Calculated properties

[r²SCAN shifted to the HSE06 gap] CaMgTaN3 (P21/m): refractive index at long wavelengths = 2.66, electronic permittivity = 7.10, refractive index at 589 nm = 2.93, birefringence at long wavelengths = 0.254, birefringence at 589 nm = 0.430, onset of direct absorption at 1 per μm = 2.40 eV
[r²SCAN+rVV10] Ba2SmInSe5 (Cmc21): mean electron effective mass = 0.26 electron masses
[r²SCAN+U] Sr2CoUO6 (P21/c): hole mass (along b) = 1.1 m_e, hole mass (at 5° from a) = 1.8 m_e, hole mass (at 5° from the normal to the ab plane) = 2.9 m_e
[HSE06] La4Sb2N2S (C2/m): calculated band gap with spin-orbit coupling = 0.00 eV
[r²SCAN+rVV10] CuInHfTe3 (Pnma): mean Bader basin volume (Cu) = 14.9 Å³, mean Bader basin volume (In) = 27.4 Å³, mean Bader basin volume (Hf) = 14.9 Å³, mean Bader basin volume (Te) = 36.7 Å³
[r²SCAN] AgSeS (P2/m): states at the Fermi level per eV per atom of its element (Ag 4d) = 0.22, states at the Fermi level per eV per atom of its element (Se 4p) = 0.48, states at the Fermi level per eV per atom of its element (S 3p) = 0.56
[r²SCAN] Y2ScCu (Pnma): reflectance (450 nm) = 51 %, reflectance (550 nm) = 56 %, reflectance (633 nm) = 55 %, reflectance (650 nm) = 55 %
[r²SCAN] TlBa2Cu2AmO7 (Pmm2): states at Fermi level with spin-orbit coupling = 0.29 per eV per atom
[r²SCAN+rVV10] C7H6Cl2N2O (P21/c): energy above hull = 325 meV/atom, cohesive energy = 4.77 eV/atom, density = 1.68 g/cm³
[HSE06] Rb2BaCdAs2 (Pmc21): calculated band gap = 0.8 eV
[r²SCAN] Ca3In2Ga (P-3m1): unscreened plasma energy of free electrons = 6.19 eV, lowest plasmon = 10.85 eV, plasmonic quality −ε1/ε2 at 633 nm = 1.1, sunlight absorbed by an opaque piece = 32 %, daylight through a 10 nm film = 41 %, width of hyperbolic range = 0.00 eV
[r²SCAN+rVV10 shifted to the HSE06 gap] In2NbCl6 (P21/c): refractive index at 589 nm (at 5° from c) = 1.95, refractive index at 589 nm (along b) = 2.24, refractive index at 589 nm (nearly perpendicular to the bc plane) = 2.50
[r²SCAN] PrBiCu2O2Se2 (P4mm): volume = 18 Å³ per atom
[r²SCAN] CaY4Si3O13 (P63): density = 4.45 g/cm³
[r²SCAN] Na2CeMgS4 (P2/m): distance to the next valence band = 0.01 eV
[r²SCAN+U] BiCoSbO6 (P42nm): elastic constant (C11) = 211 GPa, elastic constant (C12) = 144 GPa, elastic constant (C13) = 126 GPa, elastic constant (C33) = 362 GPa, elastic constant (C44) = 75.8 GPa, elastic constant (C66) = 165 GPa
[r²SCAN] LaMg2ZnP3 (P63/mmc): hole mass (in the ab plane) = 0.41 m_e, hole mass (along c) = 5.3 m_e
[r²SCAN] LuAgW2O8 (C2/m): energy above hull = 0.0 meV/atom, cohesive energy = 6.27 eV/atom, density = 8.70 g/cm³, formation energy with spin-orbit coupling = -2.437 eV/atom
[r²SCAN] CaYAu5Ga2 (P4/mmm): reflectance (450 nm) = 63 %, reflectance (550 nm) = 63 %, reflectance (633 nm) = 62 %, reflectance (650 nm) = 62 %
[r²SCAN] hexagonal NbSi2: plasma frequency = 3.44 eV, rms Fermi velocity = 4.46 ×10⁵ m/s, resistivity times mean free path = 20.2 ×10⁻¹⁶ Ω m², lowest plasma frequency = 3.11 eV, highest plasma frequency = 4.02 eV, resistivity times mean free path along best axis = 19.9 ×10⁻¹⁶ Ω m² [experimental value: plasma energy = 2.3 eV (Drude fit to optical constants)]
[r²SCAN+rVV10 shifted to the HSE06 gap] C32H30Ag2N4O8 (P-1): refractive index at 589 nm (at 36° from a) = 1.72, refractive index at 589 nm (at 54° from b) = 1.83, refractive index at 589 nm (at 4° from c) = 2.18
[r²SCAN+U] Tl2CuCoF6 (I4/mmm): magnetisation = 0.17 T
[r²SCAN] SrZnF6 (P-1): site moments (Zn) = 0.07 μB
[r²SCAN] BaMg2AgAu4 (R-3m): interband ε2 (3 eV) = 5.6, interband ε2 (5 eV) = 3.4